Simulation summary

Q: What does BLYP give for a sheet of WS2?
A: The computed band gap E_g is 1.94 eV.

Q: What does PBE+D3(BJ) give for cubic tantalum diselenide (Pa-3)?
A: The bulk modulus B_0 is 114 GPa.
In the lab, TaSe2 (phase not stated) shows a bulk modulus of 44 GPa.

Q: What does r²SCAN give for orthorhombic TiHfSr2O6 (Amm2)?
A: The electron band mass is 1.91 m_e.

Q: What does SevenNet-l3i5 (machine-learned potential) give for NdPt5 (P6/mmm)?
A: The V/N is 18.9 Å3/atom.
In experiments on it, the volume is 18.12 Å³/atom (diffraction).

Q: What does DFT-LDA give for triclinic ZrHfS4 (P1) (remark: doubtful: it includes the strain energy of another functional's geometry)?
A: The ΔH_f is -1.69 eV atom⁻¹.

Q: What does GGA-PBE give for cubic AlAgK2Cl6 (Fm-3m) (+1.6% biaxial strain in the (001) plane, other dimensions held)?
A: The electron band mass is 0.32 m_e.

Q: What does GGA-PBE give for a nanosheet of germanium monoxide?
A: The average nearest-neighbor distance ⟨d_NN⟩ is 1.928 Å, the thickness between the outermost atoms is 2.413 Å, the unit cell dimension a is 3.234 Å and the ⟨d_NN⟩ (Ge site, 5-fold coordination) is 2.256 Å.

Task: estimate the EAM (force field) result for hexagonal Al4Ag (P-6m2) (+1% biaxial strain in the (11-20) plane) (remark: doubtful: it relaxed to a cell whose proportions differ from the given one's by over 8%).
Answer: V/N 17.1 Å3/atom